Computed values

DFT (PBE) gives YSeH (P6̄m2) a theoretical largest gap near EF of 1.533 eV and a theoretical HOMO-LUMO gap of 1.533 eV. DFT (PBEsol) predicts that neutral V_O (site 1 of 8) in ordered Hf₀.₇₅Zr₀.₂₅O₂ (P1) (36 atoms per supercell) has a theoretical largest gap near EF of 2.739 eV and a theoretical HOMO-LUMO gap of 0.915 eV. DFT (LDA) predicts that neutral V_Hf in potassium lithium hafnium nitride (KLiHfN₂) (Pmm2) (30 atoms per supercell) has a theoretical largest gap near EF of 1.734 eV and a theoretical HOMO-LUMO gap of 0.000 eV. GFN1-xTB (tight binding) gives Te_S in MoSSe (P6̄m2) (1-in-8 replacement) (remark: doubtful: it relaxed to a cell whose proportions differ from the given one's by over 8%) a theoretical largest gap near EF of 0.707 eV and a theoretical HOMO-LUMO gap of 0.707 eV. In experiments on MoSSe (Janus 1H monolayer, P3m1), the optical gap is 1.75 eV (monolayer, 77 K, photoluminescence). hybrid DFT (HSE06) gives neutral Bi_Ba (site 2 of 2) in BiBa₂SbO₄Cl₂ (Amm2) (30 atoms per supercell) a theoretical largest gap near EF of 2.634 eV, a theoretical HOMO-LUMO gap of 0.942 eV, a total spin moment ms of the cell of 1 μ_B and a largest local magnetic moment (spin contribution) of 0.435 μ_B. DFT (PBE) gives gallium aluminum nitride (Ga₅AlN₆) (Cm) a theoretical largest gap near EF of 2.057 eV and a theoretical HOMO-LUMO gap of 2.057 eV. vdW-DF-cx gives ordered Ga₀.₇₅Al₀.₂₅N (Cm) a theoretical largest gap near EF of 2.085 eV and a theoretical HOMO-LUMO gap of 2.085 eV. In experiments on Ga0.75Al0.25N (alloy, P63mc), the band gap is 3.95 eV (film, 106 nm, 300 K, spectroscopic ellipsometry). PBE+D3(BJ) predicts that P_Se in zinc-blende CdSe (1-in-16 replacement) has a theoretical largest gap near EF of 0.634 eV and a theoretical HOMO-LUMO gap of 0.000 eV. Measurements on undoped CdSe (sphalerite, F-43m) find a band gap of 1.7 eV (300 K, direct).